Calculated properties

* CuPtAsSe2 (P2/c): r2SCAN+rVV10 net magnetic moment μ 0.00 Bohr magnetons per atom
* Ag2HgGeS4 (Pc): DFT-r2SCAN electronic contribution to the dielectric constant from r2SCAN 7.35
* CuGaSeS (I2_12_12_1): r2SCAN+rVV10 net magnetic moment μ 0.00 Bohr magnetons per atom
* Hf3GaN (Cmcm): DFT-r2SCAN particle elongation (Gibbs–Wulff construction) 1.08, flatness of the equilibrium crystal habit 1.04, Wulff area ratio A_{hkl}/A_total for the dominant form 41 %, Wulff-averaged surface energy 2.08 J m-2, formation energy of a 5-nanometer particle -0.859 eV/atom, equilibrium morphology sphericity 0.94
* LaAuPb (P63/mmc): DFT-r2SCAN ΔEf -0.78 eV/atom
* Sn8IrW7O32(110) surface (P1): DFT-r2SCAN specific surface energy 0.58 J m-2
* Sr3Al2P4 (C2/c): DFT-r2SCAN modulus of rigidity (G) 33 GPa, Young's modulus E 83 GPa
* BaZn(CN2)2 (Pbca): r2SCAN+rVV10 ΔEf -0.61 eV/atom
* ordered ZnSnSb1.5As0.5 (C2), chromium substituting for tin: the study of a defect (r2SCAN+rVV10, against HSE06's band edges) ΔHf of the defect at EF = E_VBM + Eg/2 in its most favorable growth limit 1.32 eV, formation energy of the defect on its preferred site (Fermi level at midgap, most favourable chemical potentials) 1.32 eV
* W2As3 (C2/m): r2SCAN+rVV10 computed band gap 0.00 eV; vs experiment: band gap = 0 eV (metallic, no gap)
* C49 hafnium disilicide(021) surface (Cmcm): r2SCAN+rVV10 specific surface energy 1.64 J m-2
* Ti5RuNb18O36 (P1): r2SCAN+U (remark: the magnetic order is undecided) max. atomic moment 0.57 μB, magnetic polarization J 0.03 T, unsigned degree of spin polarisation at EF 54 %